{"compound": "Co5Pd3", "space_group": "P-6m2", "system": "[0001] axis strained uniaxially by -0.5%", "method": "DFT-PBE", "magnetic moment [Bohr magnetons per atom]": 1.19}
{"compound": "MgMn2Cu13Sn11", "space_group": "C2", "method": "DFT-PBE", "magnetic moment [Bohr magnetons per atom]": 0.20}
{"compound": "BaRbFe4As4", "space_group": "Cmmm", "system": "spins alternating (001) planes", "method": "DFT-PBE", "magnetic moment [Bohr magnetons per atom]": 0.00}
{"compound": "LiFeP2O7", "space_group": "P2_1", "system": "(001) biaxial strain, ε = +3%", "method": "DFT-PBEsol", "magnetic moment [Bohr magnetons per atom]": 0.45}
{"compound": "Fe3RhN", "space_group": "Pm-3m", "method": "DFT-PBE", "magnetic moment [Bohr magnetons per atom]": 1.43, "observed": "net moment 1.66 μB/atom (from the saturation magnetisation)"}
{"compound": "D03 Fe3Ga", "system": "AFM stacking of FM (110) layers", "method": "LDA (VWN)", "magnetic moment [Bohr magnetons per atom]": 0.00}
{"compound": "tetragonal Mn2Sb", "space_group": "P4/nmm", "system": "[001] axis strained uniaxially by +1.5%", "method": "DFT-PBE", "magnetic moment [Bohr magnetons per atom]": 0.00, "observed": "Mn2Sb (P4/nmm): net moment 0.58 μB/atom (roughly, on a bulk sample)"}
{"compound": "HfVO4", "space_group": "R-3m", "method": "DFT-PBE", "magnetic moment [Bohr magnetons per atom]": 0.17}
{"compound": "γ-HMnO2", "space_group": "P21/c", "method": "PBE+U", "remark": "not the ground state", "magnetic moment [Bohr magnetons per atom]": 1.00}
{"compound": "L10 NiFe", "space_group": "P4/mmm", "system": "+1% uniaxial strain along [001]", "method": "revPBE", "magnetic moment [Bohr magnetons per atom]": 1.68, "observed": "unstrained Fe0.5Ni0.5 (alloy, Fm-3m): saturation moment per atom 1.56 μB (single crystal, 300 K, disordered, volume magnetization)"}
{"compound": "NaFeGaF6", "space_group": "P321", "method": "DFT-r2SCAN", "magnetic moment [Bohr magnetons per atom]": 0.45}
{"compound": "CoCu", "space_group": "Pmmn", "method": "RPBE", "magnetic moment [Bohr magnetons per atom]": 0.83}
{"compound": "VO2", "system": "sheet, on the lattice of NbO2", "method": "DFT-PBEsol", "magnetic moment [Bohr magnetons per atom]": 0.20}
{"compound": "Li2MnF5", "space_group": "C2/c", "system": "+1% uniaxial strain along [010]", "method": "DFT-PBEsol", "remark": "not the ground state", "magnetic moment [Bohr magnetons per atom]": 0.50}
{"compound": "MnCo3", "space_group": "Pm-3m", "system": "in the unit cell of MnZn3", "method": "LDA (VWN)", "magnetic moment [Bohr magnetons per atom]": 2.00, "observed": "unstrained Co0.75Mn0.25 (alloy, Fm-3m): saturation moment per atom 0.5 μB (magnetisation)"}
{"compound": "Sr3Mn2SbO8", "space_group": "Pmm2", "method": "DFT-r2SCAN", "magnetic moment [Bohr magnetons per atom]": 0.50}
{"compound": "ZrCrN2", "space_group": "P-3m1", "method": "DFT-PBEsol", "remark": "not the ground state", "magnetic moment [Bohr magnetons per atom]": 0.57}
{"compound": "Ni4Cu3Sn7", "space_group": "P3m1", "method": "DFT (LDA)", "magnetic moment [Bohr magnetons per atom]": 0.02}
{"compound": "inverse trirutile Cr2WO6", "system": "ferromagnetic configuration", "method": "RPBE", "magnetic moment [Bohr magnetons per atom]": 0.67}
{"compound": "NiPt", "space_group": "R-3m", "method": "WC", "magnetic moment [Bohr magnetons per atom]": 0.49, "observed": "NiPt (disordered, Fm-3m): saturation moment per atom 0.25 μB (disordered, vibrating sample magnetometer)"}
{"compound": "RbAgCoO2", "space_group": "Cccm", "method": "PBE+U", "magnetic moment [Bohr magnetons per atom]": 0.00}
{"compound": "PdNi", "space_group": "P-6m2", "method": "DFT-r2SCAN", "magnetic moment [Bohr magnetons per atom]": 0.55}
{"compound": "TiPtSe2Te2", "space_group": "P-3m1", "method": "WC", "magnetic moment [Bohr magnetons per atom]": 0.05}
{"compound": "Fe3CoNi2", "space_group": "P4/mmm", "system": "(001) biaxial strain, ε = -1%", "method": "DFT-PBE", "magnetic moment [Bohr magnetons per atom]": 1.75}